Calculated properties

compound, symmetry, system, method, remark, result, lab value
aluminum indium gallium arsenide Al₃InGa₄As₈, P3m1, -, GGA-PBE, -, E_f -0.37 eV atom⁻¹, -
(010) Ga₂Al₃P₄As surface, Cm, 3.9 Å thick film, GGA-PBEsol, -, ionisation energy 5.78 eV, -
ruthenium rhodium oxide RuRhO₄, P2₁/c, -, GGA-PBE, -, E_f -0.98 eV atom⁻¹, -
(112̄0) ilmenite-type ZnGeO₃ surface, -, 5.0 Å thick film, HSE06@PBE, -, EA 4.70 eV, -
3R-MoS₂, R3m, "two-dimensional (2D) nanosheet, 1 ML", rev-vdW-DF2, -, ionisation energy 6.14 eV, "MoS2 (2H monolayer, P63/mmc): ionisation energy = 6.02 eV (monolayer, UPS)"
(112̄0) ordered Sc₀.₇₅In₀.₂₅N surface, R3̄m, 6.4 Å thick film, GGA-PBEsol, -, ionisation energy 4.03 eV, -
SiCO₄, Cc, -, rev-vdW-DF2, -, average electron effective mass 0.72 m_e, -
sodium cadmium phosphide NaCdP, P6₃mc, "neutral Na vacancy, 24-atom cell, chemical potentials of the pure elements", PBEsol+D3(BJ), doubtful: it includes the strain energy of another functional's geometry, ΔE_f 2.44 eV, -
intermetallic MgAg₂, C2/m, "neutral Ag vacancy (site 3 of 3), calculated in a cell of 36 atoms", GGA-PBE, -, mean outward NN displacement Δr around the defect -0.036 angstrom; maximum displacement of a host atom from its unrelaxed position 0.098 angstrom, -
WSSe, P3̄m1, "two-dimensional (2D) nanosheet, 3L", GGA-PBEsol, -, calculated smallest direct gap 1.770 eV, "WSSe (alloy, P63/mmc): optical gap = 1.77 eV (1 layer, micro-photoluminescence peak)"
niobium tungsten selenide NbWSe₄, Pmmn, "neutral W-on-Nb antisite defect, 24-atom cell, chemical potentials of the pure elements", PBE+D3(BJ), -, ΔE_f 0.87 eV, -
Ta₂BP, R3̄m, -, SevenNet-0 (machine-learned potential), -, E_f -0.89 eV atom⁻¹, -
(010) ordered In₀.₅Al₀.₅N surface, Pmc2₁, 5.8 Å thick film, GGA-PBE, -, ionisation energy 5.23 eV, -
trigonal LiNbO₃, -, -, GW (G0W0 from PBE), -, calculated band gap 5.04 eV, "band gap = 4.2 eV (trigonal, single crystal)"
Sn₂ZrPtS₄Se₄, -, two-dimensional (2D) nanosheet, GGA-PBEsol, doubtful: the cell and its end members may not have kept one structure, enthalpy of mixing from the two-dimensional end members SnPtS₂Se₂ and SnZrS₂Se₂ of the same structure type 34.49 meV atom⁻¹, -
ordered CaSe₀.₂₅S₀.₇₅, Pm3̄m, -, PET-MAD-S 1.6+D3(BJ) (machine-learned potential), -, atomic volume 23.5 Å³ per atom, -
(110) ordered Mg₀.₅Zn₀.₅O surface, P4/mmm, 8.6 Å thick film, PBE0@PBE, -, calculated smallest direct gap 4.743 eV, "Mg0.5Zn0.5O (alloy, P63mc): band gap = 4.5 eV (film)"
kesterite Cu₂ZnSnS₄, -, "neutral Sn self-interstitial, 32-atom cell, chemical potentials of the pure elements", optB88-vdW, doubtful: it includes the strain energy of another functional's geometry, ΔE_f 2.37 eV, -
Sn₃SSe₅, Cm, -, rev-vdW-DF2, -, average electron effective mass 0.32 m_e, -
L10 TiGa, P4/mmm, -, GGA-PBEsol, -, E_f -0.53 eV atom⁻¹, -
KLiTa2O6, R3, "neutral O vacancy (4-fold site), 30-atom cell", r²SCAN, -, mean outward NN displacement Δr around the defect 0.104 angstrom; maximum displacement of a host atom from its unrelaxed position 0.880 angstrom, -
(112̄0) GaAlNP surface, P3m1, 5.3 Å thick film, GGA-PBEsol, -, surface energy per unit area 0.73 J m⁻², -
zirconium nickel arsenide ZrNi₄As₂, P4₂/mnm, "(001) slab, 3.7 Å thick film", GGA-PBEsol, -, average nearest-neighbor distance 2.373 angstrom; film thickness t from the outermost nuclear positions 2.539 angstrom; shortest interatomic distance d_min 2.333 angstrom, -
(112̄0) wurtzite AlN surface, -, 9.4 Å thick film, HSE06@PBE, -, EA 2.53 eV, AlN (P63mc): electron affinity = 1.9 eV